Computed values

Task: estimate the PBEsol result for GaBNSb (space group Pmm2) (on the lattice of AlBNSb).
Answer: calculated Eg 0.0 eV

Task: estimate the HSE06@PBE result for ordered In₀.₂₅Ga₀.₅Al₀.₂₅P (space group Pm).
Answer: calculated Eg 1.9 eV

As measured, unstrained CsF (Fm-3m) has a band gap of 9.9 eV.
Q: What does GW (G₀W₀@PBE) give for rock salt cesium fluoride (space group Fm3̄m) (under biaxial strain of +3% in the (001) plane, other dimensions fixed)?
A: The calculated Eg is 8.1 eV.

Q: What does PW91 give for V₂Al₅ (space group P4/mbm) (under uniaxial strain of +1% in the [100] direction)?
A: The calculated Eg is 0.0 eV.

Experiment gives unstrained HfO2 (phase not stated) a band gap of 5.5 eV (approximate).
Q: What does HSE06@PBE give for orthorhombic-I hafnium dioxide (space group Pbca) (under biaxial strain of +1.6% in the (100) plane, other dimensions fixed)?
A: The calculated Eg is 5.8 eV.

In the lab, unstrained CsSnBr1.5I1.5 (alloy, Pm-3m) shows a band gap of 1.56 eV (diffuse reflectance).
Q: What does PBEsol give for ordered CsSnBr₁.₅I₁.₅ (space group Cmmm) (under uniaxial strain of -0.5% in the [100] direction) (remark: doubtful: the gap is so narrow that the bands may be crossed or inverted)?
A: The calculated Eg is 0.1 eV.

As measured, GaN (phase not stated) has a band gap of 3.4 eV (direct, approximate).
Q: What does LDA give for GaN (gallium(III) nitride) (space group P6₃/mmc)?
A: The calculated Eg is 1.3 eV.

Q: What does HSE06@PBE give for B₂AsSb (space group R3m)?
A: The calculated Eg is 1.3 eV.

Q: What does AM05 give for PtNi₄CuAl₆ (space group Pm) (+1.5% uniaxial deformation along [010], cell otherwise fixed)?
A: The calculated Eg is 0.0 eV.

Q: What does PBE give for NiAu (space group C2/m) (-2% equibiaxial strain in (100))?
A: The calculated Eg is 0.0 eV.

Task: estimate the PBE0 result for Na2Mn2AsSb (space group P4mm) (+2.4% uniaxial strain along [110]) (remark: doubtful: the step to a band edge, which was taken from another method's bands, may not hold here).
Answer: calculated Eg 2.0 eV

Q: What does HSEsol give for pyrochlore lead pyrotantalate?
A: The calculated Eg is 2.5 eV.

In the lab, unstrained SbI3 (R-3) shows a band gap of 2.1 eV (single crystal, 295 K, optical absorption).
Q: What does GLLB-SC give for SbI₃ (antimony triiodide) (space group P6₃) (under uniaxial strain of -1.2% in the [112̄0] direction)?
A: The calculated Eg is 2.6 eV.

Q: What does PBE give for SnWO₅ (space group Pm) (-0.5% equibiaxial strain in (001))?
A: The calculated Eg is 0.4 eV.

Task: estimate the HSE06@PBE result for CO₂ (carbon dioxide) (space group P6₄22).
Answer: calculated Eg 8.7 eV

Task: estimate the LDA result for Ni2GeSi (space group P21/m) (-1% biaxial strain in the (001) plane).
Answer: calculated Eg 0.0 eV

Q: What does PBEsol give for MgW (space group Cmmm) (+0.75% equibiaxial strain in (001))?
A: The calculated Eg is 0.0 eV.

Q: What does LDA give for MoReS₃Se (space group Pm)?
A: The calculated Eg is 0.0 eV.

Task: estimate the LDA (VWN) result for I-gold monobromide (space group I4₁/amd).
Answer: calculated Eg 1.6 eV

Q: What does LDA give for La₂MnFeO₆ (space group R3̄) (under uniaxial strain of +2% in the [0001] direction) (remark: not the ground state)?
A: The calculated Eg is 0.0 eV.

Task: estimate the HSE06@PBE result for Mg₄GeHfO₈ (space group P3m1).
Answer: calculated Eg 5.2 eV

Task: estimate the PBEsol result for WTiO₄ (space group Pmn2₁) (under biaxial strain of +2% in the (001) plane, other dimensions fixed).
Answer: calculated Eg 0.0 eV

Q: What does LDA give for orthorhombic TiNiSi (space group Pnma) (-1.5% biaxial strain in the (100) plane)?
A: The calculated Eg is 0.0 eV.

Task: estimate the PBEsol result for In₂YAlN₄ (space group Pm).
Answer: calculated Eg 0.7 eV

Task: estimate the PBE result for a nanosheet of InAsS₄ (isotropic in-plane strain of +1%).
Answer: calculated Eg 0.0 eV

Experimentally, unstrained Ge2Sb2Te5 (amorphous) has an optical gap of 0.7 eV (approximate).
Q: What does r2SCAN give for Ge2Sb2Te5 (space group Cm) (+1.2% biaxial strain in the (100) plane)?
A: The calculated Eg is 0.0 eV.

Q: What does LAK give for ordered Cs₀.₅Rb₀.₅AlCl₃ (space group F4̄3m) (constrained to the CsRbTl₂Cl₆ lattice)?
A: The calculated Eg is 3.5 eV.

Q: What does rev-vdW-DF2 give for HfZrO4 (space group P21/m)?
A: The calculated Eg is 4.5 eV.

When unstrained Ge2SSe (alloy, Pnma) is measured, the band gap is 1.28 eV (optical absorption).
Q: What does r2SCAN give for Ge2SSe (space group Pmc21) (+1.5% biaxial strain in the (001) plane)?
A: The calculated Eg is 1.4 eV.

Task: estimate the PBEsol result for ordered Sc₀.₅In₀.₅N (space group Cm) (+3.6% shear, axes [001] and [010]).
Answer: calculated Eg 1.4 eV

Task: estimate the PBE result for a nanosheet of Ge₃Si₃P₄As₂.
Answer: calculated Eg 1.7 eV

Q: What does LDA give for AgSe₃ (space group P4/mmm)?
A: The calculated Eg is 0.0 eV.